With r2SCAN meta-GGA, we obtain for the In2GaN2As(010) surface [Imm2] (5.6 Å film) a work function φ of 4.32 eV.

With DFT (PBE), we obtain for the RhCo(10-11) surface [R-3m] (9.0 Å film) a work function φ of 4.50 eV.

Calculations on the hexagonal Laves phase TaCr2(10-10) surface (12.6 Å film) with DFT (PBE) (remark: doubtful) yield a work function φ of 4.13 eV.

Calculations on the Si5C(100) surface [Imm2] (5.3 Å film) with DFT (PBEsol) yield a work function φ of 5.13 eV.

Calculations on a neutral S vacancy (next to 2 Hf and 1 Zr) in a sheet of Hf2ZrS6 (27-atom cell) with DFT-LDA yield a work function φ of 5.28 eV.

With DFT (PBEsol), we obtain for a S-on-I substitution in a sheet of MgBrI (1 in 12) a work function φ of 6.15 eV.

Calculations on the CaPd2As2(100) surface [I4/mmm] (4.3 Å film) with r2SCAN+rVV10 yield a work function φ of 4.24 eV.

With r2SCAN meta-GGA, we obtain for the Ta2WMo(010) surface [Immm] (9.2 Å film) a work function φ of 4.81 eV.

Calculations on a neutral Ga vacancy in a sheet of InGaSSe (36-atom cell) with vdW-DF-C09 (remark: doubtful) yield a work function φ of 5.65 eV.

With DFT (PBE), we obtain for the (001) surface of HfPtSi [Pnma] (3.8 Å film) a work function φ of 3.64 eV.

With r2SCAN meta-GGA, we obtain for a free-standing 2D crystal of Ge4Te3SSe4 (remark: doubtful) a work function φ of 5.42 eV.

Calculations on the face-centered cubic platinum(001) surface (3.9 Å film) with DFT (PBEsol) yield a work function φ of 5.84 eV. Experiment gives Pt (Fm-3m) a work function of 5.65 eV (photoelectric effect and contact potential difference).